Computed values

Formula; Space group; System; observed; Theory; Volume [Å³/atom]
Cu6Hf2TaAs6; P-31m; under biaxial strain of +3% in the (11-20) plane; -; PBEsol; 16.9
Se2S; P21; at p = 2 GPa; -; rev-vdW-DF2; 23.4
antiperovskite Ca3SnO; -; +0.75% [111] uniaxial strain; unstrained Ca3SnO (Pm-3m): volume = 22.59 Å³/atom (diffraction); HSE06; 22.7
KRhSe2; R-3m; -1% uniaxial strain along [0001]; -; PET-OMAD-S (machine-learned potential); 22.0
IrTi7; P2/m; -; -; PBEsol; 15.9
C2P2O6Te2; C2/c; at p = 6 GPa; -; HSE06+D3(BJ); 11.4
TiAu6In; C2/m; -; -; PBEsol; 17.3
In6WO12; R-3; under biaxial strain of +1.6% in the (10-10) plane; unstrained In6WO12 (R-3): volume = 12.19 Å³/atom (diffraction); r²SCAN; 12.6